First-principles data

Formula, Space group, Theory, Remark, Enthalpy of formation [eV per atom], experimental value
Mo2TaTi, "Fm-3m, #225", DFT-r2SCAN, -, -0.10, -
SiAsN, "P213, #198", DFT-PBEsol, -, 0.03, -
PtYSb, "F-43m, #216", optB88-vdW, -, -1.19, -
CuLaSb, "P63/mmc, #194", optB88-vdW, -, -0.79, -
Hg3S2Se, R3m, DFT (LDA), -, -0.22, -
In6PAs5, "C222, #21", DFT-r2SCAN, -, -0.39, -
ZrTiCuIn, P4mm, DFT-PBEsol, -, -0.19, -
Al4Mo2Y, "I4/mmm, #139", MACE-MPA-0 (machine-learned potential), -, -0.40, -
Pt2ZrS3Se3, "Cm, #8", DFT (LDA), doubtful: it includes the strain energy of another functional's geometry, -0.79, -
Co2AgAl, P3m1, rMS-RPBEl, doubtful: it includes the strain energy of another functional's geometry, 0.07, -
ordered CsNa0.25Li0.75Se, "I-42m, #121", DFT-r2SCAN, -, -1.36, -
Zr4Hf2BC3, "C2, #5", PET-OMAD-S (machine-learned potential), -, -0.69, -
TiCu2Fr2Te4, "C222, #21", DFT-r2SCAN, -, -0.84, -
InTaF6, R-3m, DFT (LDA), -, -3.06, -
B4PAsSb2, "Amm2, #38", PET-MAD-S 1.6+D3(BJ) (machine-learned potential), -, 0.09, -
B3AlP2Sb2, "P3m1, #156", MACE-MPA-0 (machine-learned potential), doubtful: it relaxed to a cell whose proportions differ from the given one's by over 8%, 0.14, -
RhRuTa2, "Fm-3m, #225", DFT (LDA), -, -0.22, -
Ir3Mg2Sb, "P-3m1, #164", vdW-DF-cx, -, -0.29, -
In3CuNi2, "P-3m1, #164", DFT-HSE06, -, -0.14, -
Ga2AgLiS4, "I-42m, #121", PET-OMAD-S+D3(BJ) (machine-learned potential), -, -0.84, -
Al2In2N3P, "Pmm2, #25", DFT-HSE06, doubtful: it includes the strain energy of another functional's geometry, -0.42, -
Rb6OTe2, Fm-3m, r2SCAN+D3(BJ)-ATM, -, -1.22, -
GaHg2LiTe4, "I-42m, #121", DFT-PBEsol, -, -0.36, -
AlCo2Mn, "Fm-3m, #225", DFT-HSE06, doubtful, -0.32, "AlCo2Mn (alloy, Pm-3m): formation enthalpy = -110.4 kJ/mol (298 K, high-temperature direct synthesis calorimetry)"
Ba2MgAgAu4Zn4, C2/m, DFT-r2SCAN, -, -0.49, -
HgNa2SiS4, "I-42m, #121", MACE-MPA-0 (machine-learned potential), -, -0.76, -
CuZr4Hf, "P4/mmm, #123", LAK, doubtful: it includes the strain energy of another functional's geometry, 0.02, -
Sr4Pd4Sb3As, Imm2, DFT-r2SCAN, -, -1.03, -
Ga3PAs2, "Imm2, #44", DFT-r2SCAN, -, -0.48, -
MgSbSeSI, "C2/m, #12", DFT (LDA), -, -0.89, -
ordered SnS0.4Se0.4Te0.2, "R3m, #160", DFT-r2SCAN, -, -0.37, -
CoRh2Hf, "P4/mmm, #123", DFT (LDA), doubtful: it relaxed to a cell whose proportions differ from the given one's by over 8%, -0.60, -